We ran DFT (PBEsol) on orthorhombic Co2P (+1.2% (100) biaxial strain) and found that its longest distance from Co to its first shell of neighbours is 2.910 Å and its strain normal to the (100) plane is -1.639 %. When AlSSeTl in R3m, no. 160 is calculated with SevenNet-l3i5 (machine-learned potential), the shear modulus (Hill average) is 20.78 GPa, the Young's modulus (Hill average) is 54.20 GPa, the elastic constant C11 is 86.77 GPa, the elastic constant C12 is 35.60 GPa, the elastic constant C13 is 28.42 GPa and the elastic constant C33 is 63.75 GPa. When CdHfO7Si2 in C2, no. 5 (ε_biax = -2.4% in the (100) plane, all other strains zero) is calculated with DFT (PBEsol), the computed smallest direct gap is 4.029 eV. We ran DFT (LDA) on Li2N2O3S3 in C2, no. 5 (+2% uniaxial deformation along [100], cell otherwise fixed) (remark: doubtful) and found that its hole mass (harmonic mean over directions) is 1.840 m_e. We ran MACE-MPA-0 (machine-learned potential) on BaO6PbZr2 in Pmm2, no. 25 and found that its bulk modulus is 137 GPa. When HfZr2O6 in Immm (at 4.5 GPa) is calculated with DFT (PBEsol), the longest distance from Zr to its first shell of neighbours is 2.184 Å and the change in volume is -1.652 %. We ran DFT (PBEsol) on NbPb4Sc in I422, no. 97 and found that its density is 10.68 g/cm³, its mean distance to the nearest neighbour is 2.988 Å, its lattice constant a is 7.158 Å, its lattice constant c is 5.870 Å and its mean distance from the Pb site to its 9 nearest neighbours is 3.296 Å. We ran MACE-MPA-0+D3(BJ) (machine-learned potential) on cubic CaO3Sn and found that its formation energy is -2.35 eV per atom. We ran DFT (PBE) on AlCd2Pd in Pm, no. 6 and found that its density of states within about 0.2 eV of the Fermi level is 0.357 states/eV per atom. When ScYAlN3 in P3m1 is calculated with PBE0, the computed smallest direct gap is 3.373 eV. We ran DFT (PBEsol) on K5NaSe3 in P-62m and found that its volume is 35.4 Å³ per atom. We ran PW91 on Au4NF in P-43m (at 5 GPa) (remark: without LO-TO splitting) and found that its highest zone-center phonon frequency is 672 cm⁻¹. We ran DFT (PBE) on Cd2S2SeZn in P3m1, no. 156 (+2.25% (0001) biaxial strain) and found that its mean electron effective mass is 0.11 electron masses. When Ge3N8Si3 in C2, no. 5 (+2.4% uniaxial deformation along [001], cell otherwise fixed) is calculated with DFT (LDA), the mean distance to the nearest neighbour is 1.768 Å, the shortest distance from Si to its first shell of neighbours is 1.738 Å and the longest distance from Si to its first shell of neighbours is 1.766 Å. When BrNbSb in R3m, no. 160 (in the unit cell of NbSbCl) is calculated with PBE+D3(BJ), the density of states within about 0.2 eV of the Fermi level is 0.533 states/eV per atom and the mean Fermi velocity is 4.200 10⁵ m/s. When SnSi3O8 in C2/m is calculated with DFT (r2SCAN), the mean electron effective mass is 0.39 electron masses. When CdPbTe2 in P4/mmm, no. 123 is calculated with rVV10 (remark: doubtful), the density of states within about 0.2 eV of the Fermi level is 0.268 states/eV per atom. When MgHgSe2 in P3m1 is calculated with DFT (PBE), the volume is 28.8 Å³ per atom. We ran DFT (LDA) on palmierite-type O8Sr3V2 (+2.4% uniaxial deformation along [0001], cell otherwise fixed) and found that its mean electronic relative permittivity is 3.878, its long-wavelength refractive index (mean over directions) is 1.969 and its birefringence (extraordinary less ordinary index) is 0.009. When B4CrFe in P-6m2, no. 187 (uniaxially strained by -1% along [1-100]) is calculated with PET-OMat-S (machine-learned potential), the energy relative to the unstrained cell is 0.848 meV/atom and the uniaxial stress, positive in tension is -3.529 GPa. When GaSbP2 in P3m1 is calculated with DFT (r2SCAN), the density of states within about 0.2 eV of the Fermi level is 0.354 states/eV per atom. When O8SiSnZn4 in I-4, no. 82 is calculated with DFT (r2SCAN) (remark: without LO-TO splitting), the highest zone-center phonon frequency is 868 cm⁻¹. When CoRu in Pm-3m is calculated with DFT (PBE), the density of states within about 0.2 eV of the Fermi level is 1.745 states/eV per atom, the mean Fermi velocity is 3.168 10⁵ m/s, the spin polarisation near the Fermi level is -43.93 % and the largest spin moment on one atom is 1.421 μB. We ran DFT (LDA) on CrBr2 in C2/m (at 3 GPa) (remark: not the ground state; doubtful: it relaxed to a cell whose proportions differ from the given one's by over 8%) and found that its lowest optical phonon at the zone centre (negative if imaginary) is 80.90 cm⁻¹. When GeMgS6Y2 in P-6m2, no. 187 is calculated with PET-MAD-S 1.6 (machine-learned potential), the shear modulus (Hill average) is 13.79 GPa, the Young's modulus (Hill average) is 38.54 GPa, the elastic constant C11 is 86.44 GPa, the elastic constant C12 is 67.66 GPa, the elastic constant C13 is 47.26 GPa and the elastic constant C33 is 74.68 GPa. When BiNaS2 in P4/mmm, no. 123 is calculated with DFT (r2SCAN), the volume is 22.8 Å³ per atom. Experimentally, NW (P-6m2) has a bulk modulus of 383 GPa. When NW in P6_3mc, no. 186 is calculated with r2SCAN+rVV10, the bulk modulus is 333 GPa. When wurtzite CdS in P6_3mc, no. 186 (uniaxially strained by -1.2% along [0001]) is calculated with DFT (PBEsol), the mean transverse strain is 0.395 %. We ran DFT (r2SCAN) on rock-salt LaSb in Fm-3m, no. 225 (+1.5% (001) biaxial strain) and found that its energy relative to the unstrained cell is 6.748 meV/atom and its mean in-plane stress, positive in tension is 1.961 GPa. When BaCaW2O8 in I-4 is calculated with DFT (LDA) (remark: doubtful), the hole mass (harmonic mean over directions) is 2.198 m_e. When GeNiPdSi in Pmn2_1, no. 31 (-2% (001) biaxial strain) is calculated with DFT (PBEsol), the lattice constant a is 3.352 Å, the lattice constant b is 5.388 Å, the lattice constant c is 6.060 Å, the density is 8.068 g/cm³, the mean distance to the nearest neighbour is 2.357 Å and the shortest distance from Ni to its first shell of neighbours is 2.396 Å. We ran PET-OMat-S (machine-learned potential) on AsNPbV in P3m1, no. 156 (remark: without LO-TO splitting) and found that its highest zone-center phonon frequency is 553 cm⁻¹.